Within r2SCAN+DMFT at 600 K with a fixed double counting, paramagnetic, with an assumed rate for phonons, Mn3FeSi4 (manganese iron silicide) (R3, #146) is found to have a resistivity at 600 K by DMFT of 186 μΩ cm.
Within r2SCAN, NaLuO2 (sodium lutetium oxide) (R-3m, #166) is found to have a net magnetic moment of 0.00 μB/atom.
Within r2SCAN, YAuO3 (yttrium gold oxide) (Pbcm, #57) is found to have a formation energy of -2.08 eV/atom.
Within r2SCAN, the Ti-In-Bi compound Ti6InBi (Pm-3, #200) is found to have a bulk modulus of 108 GPa.
Within r2SCAN+rVV10, Sc2TeS2 (P-3m1, #164) is found to have a lattice thermal conductivity along a at 300 K by the Boltzmann equation in r2SCAN of 8.12 W/(m K), a lattice thermal conductivity along b at 300 K by the Boltzmann equation in r2SCAN of 8.12 W/(m K), a lattice thermal conductivity along c at 300 K by the Boltzmann equation in r2SCAN of 1.76 W/(m K), a free path beyond which half of the heat is carried at 300 K by the Boltzmann equation in r2SCAN of 29.0 nm, a mean lattice thermal conductivity with one isotope of each element at 300 K by the Boltzmann equation in r2SCAN of 6.09 W/(m K) and a share of the heat-carrying phonons' scattering that is by four-phonon collisions at 300 K by the Boltzmann equation in r2SCAN of 10.0 %.
Within Boltzmann equation in the hybrid HSE06, MoO2 (molybdenum oxide) (Pnma, #62) is found to have a share of the lattice thermal conductivity that is tunnelling between modes at 300 K by the Boltzmann equation in HSE06 of 1.83 %, a ratio of the best direction's lattice thermal conductivity to the worst's at 300 K by the Boltzmann equation in HSE06 of 1.63, a lattice thermal conductivity in its worst direction at 300 K by the Boltzmann equation in HSE06 of 16.82 W/(m K), a mean width of the phonons, as a share of their frequency, in HSE06 at 300 K of 0.6 % and a mean lattice thermal conductivity in HSE06 at 300 K of 22.29 W/(m K).
Bi6NpO12 (bismuth neptunium oxide) (R-3, #148) was studied in r2SCAN+rVV10, where its free path beyond which half of the heat is carried at 300 K by the Boltzmann equation in r2SCAN equals 26.5 nm, its share of the heat-carrying phonons' scattering that is by four-phonon collisions at 300 K by the Boltzmann equation in r2SCAN equals 10.7 % and its share of the lattice thermal conductivity in r2SCAN at 300 K that is left in grains of 50 nm equals 68.1 %.
Within derived from HSE06, and from the Bethe-Salpeter equation (on r2SCAN's bands, from G0W0's gap), with any spin-orbit correction, Sr2Si5N8 (Pmn2_1, #31) is found to have a photon energy of the first bright exciton, with its try's spin-orbit shift of 5.08 eV.
Within r2SCAN, filled skutterudite Fe4LaSb12(100) is found to have a surface energy of 0.73 J/m2.
Na2GeO3 (P212121) was studied in G₀W₀@r2SCAN, with spin-orbit coupling where it matters, at 300 K, where its density-of-states mass of the electrons by G0W0 equals 0.39 mₑ.
Nb3Zn3N (niobium zinc nitride) (Fd-3m, #227) was studied in r2SCAN, where its bulk modulus equals 185 GPa.
Within r2SCAN, Hf3SiC2 (P63/mmc) is found to have a calculated band gap of 0.00 eV.
Within HSE06, Rb3SiS3 (C2/m) is found to have a formation energy of -1.23 eV/atom.
Within r2SCAN, the Mn-Co-Ga compound MnCo3Ga2 (Cmmm, #65) is found to have a width of the hyperbolic range of photon energy of 0.00 eV, a chroma C* of 5, a lightness L* of 74, a redness a* of 5, a yellowness b* of -1 and a least plasma energy over polarisations of 1.27 eV.
Within r2SCAN+U+rVV10, In2V2O7 (indium vanadium oxide) (C2/m, #12) is found to have a shear modulus of 48 GPa and a Young's modulus of 130 GPa.
Within PBEsol, the (01-18) surface of Y8TiN6 (yttrium titanium nitride) (R-3, #148) is found to have a work function of 3.20 eV.
CdI2-type TiTe2 was studied in r2SCAN+D4, where its bulk modulus equals 28 GPa. As measured, it has a bulk modulus of 28.6 GPa (1T, CdI2-type trigonal, powder, high-pressure synchrotron XRD).
Bi3Te2Se2 (R-3m, #166) (gap: HSE06, wavelength: 215, period: 100, width: 30, height: 150) was studied in r2SCAN, with independent particles, where its film's refractive index n at 215 nm equals 0.65 and its film's extinction coefficient k at 215 nm equals 1.57.
the Au-Pb compound AuPb (P6_3/mmc, #194) was studied in r2SCAN, where its volume equals 25.5 Å³/atom.
Within r2SCAN+rVV10, SrCaMgP2 (strontium calcium magnesium phosphide) (Cmc2_1, #36) is found to have a volume of 24.6 Å³/atom.
DyFe2B2 (I4/mmm) was studied in r2SCAN (remark: 4f moments left out; the magnetic order is undecided), where its largest atomic moment equals 1.71 μB, its magnetisation equals 0.59 T, its size of the spin polarisation at Fermi level equals 0.00 % and its lead of parallel spins over the best other order equals 3 meV per magnetic atom.
Hf3ZnN (Cmcm) was studied in Meep, on r2SCAN, where its wire-grid extinction ratio at 365 nm equals 23.0 dB and its wire-grid transmittance at 365 nm equals 65 %.
Sn5Te6 (tin telluride) (R-3m, #166) was studied in HSE06, where its net magnetic moment equals 0.00 μB/atom.
Mg2Ge3O8 (P63mc) was studied in DD-r2SCANH with spin-orbit coupling, where its excess of the least direct gap over the band gap by DD-r2SCANH equals 0.04 eV.